Ti3Rh [Fm-3m]; DFT (PBEsol) (remark: not the ground state; without LO-TO splitting); highest zone-center phonon: 219 cm⁻¹
orthorhombic Sb2Se3, -3% biaxial strain in the (100) plane; r2SCAN+D3(BJ) (remark: without LO-TO splitting); highest zone-center phonon: 232 cm⁻¹; vs experiment: unstrained Sb2Se3 (orthorhombic Pbnm, Pnma): highest zone-centre phonon = 213.3 cm⁻¹ (single crystal, Raman spectroscopy)